Computed values

| Crystal | Space group | System | Theory | Remark | Result | experiment |
|---|---|---|---|---|---|---|
| HRhS₂ | Pmn2₁, #31 | (010)-plane biaxial strain: -1% | PET-OMAD-S+D3(BJ) (machine-learned potential) | - | E(ε) − E(0) 1.457 meV/atom; mean in-plane stress σ_∥ (positive = tensile) -1.678 GPa | - |
| ε-InSe | P-6m2, #187 | +1.5% [11-20] uniaxial strain, lateral dimensions fixed | r²SCAN+D3(BJ) | - | E(ε) − E(0) 1.414 meV/atom; uniaxial stress (+ tensile, − compressive) 1.014 GPa | - |
| tungsten hydride (WH) | P6₃/mmc, #194 | (0001)-plane biaxial strain: -3% | r2SCAN meta-GGA | - | lowest ω_opt(Γ) (< 0 if imaginary) 149.3 cm⁻¹ | - |
| NbCo intermetallic | Pmma, #51 | - | PBEsol+SOC | - | calculated band gap 0.0 eV | - |
| CuCoZnGa | F-43m | - | MACE-MPA-0 (machine-learned potential) | - | E_form -0.1 eV/atom | - |
| yttrium palladium silicide (YPd₂Si₂) | I4/mmm, #139 | - | DFT (PBEsol) | - | density of electronic states g(E) within roughly 0.2 eV on either side of the Fermi level 0.498 states/eV per atom; VRH shear modulus G 58.34 GPa; modulus of elasticity (Hill average) 154.3 GPa; C11 212.0 GPa; C12 77.22 GPa; C13 127.9 GPa | - |
| CLa₃Sb | Pm-3m, #221 | - | PET-MAD-S 1.6 (machine-learned potential) | - | E_form -0.7 eV/atom | - |
| barium bismuth selenide (BaBiSe₃) | Imma, #74 | - | HSE06 hybrid DFT | - | density of electronic states g(E) within roughly 0.2 eV on either side of the Fermi level 0.137 states/eV per atom | - |
| bismuth telluride (BiTe₂) | C2/m, #12 | - | PBEsol+D3 | doubtful: it includes the strain energy of another functional's geometry | E_form -0.1 eV/atom | - |
| B2 CoAl | Pm-3m | +2% biaxial strain in the (111) plane | r2SCAN meta-GGA | - | density of electronic states g(E) within roughly 0.2 eV on either side of the Fermi level 0.433 states/eV per atom; Fermi velocity averaged over the Fermi surface 2.971 10⁵ m/s; E(ε) − E(0) 12.46 meV/atom; mean in-plane stress σ_∥ (positive = tensile) 8.585 GPa | - |
| CsCl-type CsH | Pm-3m | - | r2SCAN meta-GGA | - | atomic volume 28 A^3/atom | CsH (Fm-3m): volume = 32.40 Å³/atom (diffraction) |
| F₂O₆P₂Zr | P-3m1, #164 | (0001)-plane biaxial strain: +2% | DFT (PBEsol) | - | calculated band gap 4.0 eV | - |
| magnesium cadmium lead nitride (MgCdPb₂N₄) | I-4, #82 | - | SevenNet-l3i5 (machine-learned potential) | - | atomic volume 17 A^3/atom | - |
| NaAg4Cl5 | I4/mmm | +1.5% uniaxial strain along [001], other dimensions held | r²SCAN+D4 | - | E(ε) − E(0) 1.017 meV/atom; uniaxial stress (+ tensile, − compressive) 0.997 GPa | - |
| GeLa₃S₂ | P-3m1, #164 | - | PET-OMAD-S (machine-learned potential) | - | C44 45.36 GPa; isotropic Poisson ratio (VRH) 0.364; longitudinal wave speed c_L in a polycrystal 4.137 km s⁻¹; v_t (polycrystal) 1.913 km s⁻¹; Debye temperature Θ_D from the average sound velocity 215.2 K | - |
| strontium silver germanide (SrAgGe₃) | I4mm, #107 | - | r2SCAN meta-GGA | without LO-TO splitting | highest phonon wavenumber at q = 0 (without LO–TO splitting) 208 cm⁻¹ | - |
| Sc2GaN3 | C2/c | - | evGW0@r²SCAN | - | calculated band gap 2.0 eV | - |
| LiZrPdIn intermetallic | F-43m, #216 | - | r2SCAN meta-GGA | - | atomic volume 17 A^3/atom | - |
| YBS3 | C2/m | - | PET-OMAD-S (machine-learned potential) | - | VRH shear modulus G 37.66 GPa; modulus of elasticity (Hill average) 97.11 GPa; isotropic Poisson ratio (VRH) 0.289; longitudinal wave speed c_L in a polycrystal 5.851 km s⁻¹; v_t (polycrystal) 3.186 km s⁻¹; Debye temperature Θ_D from the average sound velocity 407.2 K | - |
| potassium lanthanum selenide (KLaSe₂) | R-3m, #166 | with the lattice vectors of RbLaSe₂ | DFT-LDA | - | average electron effective mass 0.64 m0 | - |
| europium iron hydride (Eu₂FeH₆) | Fm-3m, #225 | (001)-plane biaxial strain: -1% | HSE06 hybrid DFT | - | atomic volume 11 A^3/atom | - |
| Fe₇Al₂ intermetallic | P-3m1, #164 | (0001)-plane biaxial strain: +1.2% | HSE06 hybrid DFT | - | atomic volume 13 A^3/atom | - |
| Ga₄N₃Sb | Pm, #6 | - | AM05 | doubtful: it includes the strain energy of another functional's geometry | E_form -0.1 eV/atom | - |
| BaZn₂AlSn intermetallic | I4mm, #107 | - | DFT-LDA | - | atomic volume 22 A^3/atom | - |